Calculated properties

With PBEsol+DMFT, we obtain for Zr8V (space group I4/mmm) (+3% biaxial strain in the (001) plane) a largest screened d-shell local moment in the paramagnetic phase of 1.492 μ_B, a largest unscreened (instantaneous) d-shell local moment of 2.373 μ_B and a QP mass enhancement of 1.433.
As measured, unstrained C4Cl4S3 (P-1) has a volume of 21.18 Å³/atom (180 K, diffraction). Calculations on C4Cl4S3 (space group P-1) (+0.75% biaxial strain in the (001) plane) with r2SCAN+D3(BJ) yield a V/N of 21.0 Å3/atom.
With rVV10, we obtain for monoclinic cobalt monogermanide an E_form of -0.13 eV/atom.
With PBEsol, we obtain for NbTiZn4 (space group F-43m) (under biaxial strain of -3% in the (001) plane) a V/N of 13.9 Å3/atom.
Calculations on yttrium iodide (space group P6_3/m) with PBEsol+U yield a frequency of the lowest Γ-point optical mode (negative values denote imaginary frequencies) of 22.54 cm-1.
Experiment gives unstrained MnTiF6 (VF3 type, R-3c) a density of 3.09 g/cm³ (powder, X-ray density). Calculations on manganese hexafluorotitanate (space group P-1) (under biaxial strain of -1% in the (010) plane) with PBEsol yield a lattice parameter along the a axis of 5.371 Å, a b-axis length of 5.367 Å, a unit-cell parameter c of 5.476 Å, a crystallographic density Dx of 3.171 g/cc, an average nearest-neighbor distance of 1.900 Å and a shortest Ti–neighbor distance in the first coordination shell of 1.875 Å.
With PBEsol, we obtain for HfPd5 (space group Cmmm) a near-Fermi-level density of states (DOS, window half-width ≈ 0.2 eV) of 0.438 states/eV per atom.
Calculations on AsGa4Sb3 (space group I-42m) with optB88-vdW yield an E_form of -0.18 eV/atom.
With PBEsol, we obtain for BaCdGeS4 (space group P21/m) a direction-averaged hole mass mh (harmonic mean) of 0.766 mₑ and a 50th-percentile optical transition energy of 5.591 eV.
Calculations on Zr4Co2NiZn (space group R-3m) with r2SCAN yield a compression modulus of 143 GPa.
When unstrained Al3Np (Pm-3m) is measured, the ordered moment is 1.3 μB (polycrystal, for Np, neutron diffraction and 237Np Mössbauer spectroscopy). Calculations on Al3Np (space group Pm-3m) (+3% [110] uniaxial strain) with LDA+SOC (remark: not the ground state) yield a near-Fermi-level density of states (DOS, window half-width ≈ 0.2 eV) of 1.416 states/eV per atom, a maximum site-projected spin moment of 2.903 μ_B and a largest magnitude of the atomic orbital moment μL of 3.042 μ_B.
Calculations on Ag2Li2MoO4 (space group C2/m) with HSE06 yield a calculated band gap of 0.00 eV.
With HSE06+D3, we obtain for HfS5TeZr2 (space group P1) (+2% biaxial strain in (001), no Poisson relaxation) a calculated band gap of 1.65 eV.
Calculations on Mn5Rh (space group Cmmm) with PBEsol yield a near-Fermi-level density of states (DOS, window half-width ≈ 0.4 eV) of 1.104 states/eV per atom, an arithmetic mean of the Voigt and Reuss shear moduli of 126.7 GPa, a polycrystalline Young's modulus (Hill) of 307.7 GPa, a maximum phonon frequency at Γ (simulation cell) of 288.0 cm-1, a maximum site-projected spin moment of 2.397 μ_B and a ν (Hill average) of 0.214.
With HSE06, we obtain for calcium hexafluoroplumbate (space group R-3) an electron effective mass m* of 0.66 mₑ.
Calculations on MoS6V2 (space group P-1) (keeping the V2MoSe6 lattice) with r2SCAN+rVV10 yield a near-Fermi-level density of states (DOS, window half-width ≈ 0.4 eV) of 0.398 states/eV per atom, a degree of spin polarisation around EF of 49.54 % and a maximum site-projected spin moment of 1.229 μ_B.